First-principles data

[rSCAN] IrSn2 in Fm-3m (remark: doubtful: it includes the strain energy of another functional's geometry): heat of formation = -0.3 eV atom⁻¹
[r²SCAN] Mo3Nb3Pt2 in R32 (remark: doubtful): phonon contribution to the basal-plane electrical resistivity at 300 K = 177.9 μΩ-cm, phonon-limited resistivity along the c axis at 300 K = 197.2 μΩ-cm, EPC constant λ = 1.514, mean free path of electrons at 300 K = 0.862 nm
[MACE-MPA-0 (machine-learned potential)] SrCu2Ge in R-3m: compression modulus = 45 GPa
[SevenNet-0 (machine-learned potential)] Tl2HgSiSe4 in I-42m (remark: without LO-TO splitting): highest phonon wavenumber at q = 0 (without LO–TO splitting) = 350 cm⁻¹
[Tersoff (force field)] ordered Si0.5Ge0.5 in Pmma: mean atomic volume = 21 Å³ per atom
[HSE06] InAl5N4Sb2 in R3 (remark: doubtful: it includes the strain energy of another functional's geometry): heat of formation = -0.5 eV atom⁻¹
[HSE06+D3(BJ)] Cu2Bi2O2SSe in P4mm, -1.2% uniaxial strain along [001]: theoretical smallest direct gap = 1.640 eV, energy difference ΔE with respect to the unstrained lattice = 0.602 meV atom⁻¹, uniaxial stress (tension positive) = -1.011 GPa [lab value: unstrained BiCuOS0.5Se0.5 (alloy, P4/nmm): band gap = 0.89 eV (infrared diffuse reflectance)]
[r²SCAN+rVV10] SrCu2Al9 in P6/mmm: mean atomic volume = 18 Å³ per atom